{"compound": "MgTlAsCl6", "space_group": "P312", "method": "RS-DDH", "calculated direct band gap [eV]": 5.133}
{"compound": "Y2ScInN4", "space_group": "Cmmm", "method": "HSE06", "calculated direct band gap [eV]": 1.909, "direction-averaged hole mass m_h (harmonic mean) [m₀]": 0.429}
{"compound": "GaAl2N3", "space_group": "Imm2", "method": "DD-r2SCANH", "calculated direct band gap [eV]": 5.308, "lab value": "GaAl2N3 (alloy, P63mc): band gap = 4.87 eV (film, optical transmittance and reflectance)"}
{"compound": "InAlCl6", "space_group": "C2", "system": "+1% biaxial strain in the (001) plane, other dimensions held", "method": "HSE06+D3", "calculated direct band gap [eV]": 5.338, "E_strained − E_unstrained [meV atom⁻¹]": 0.944, "mean in-plane normal stress in the tension-positive convention [GPa]": 0.746}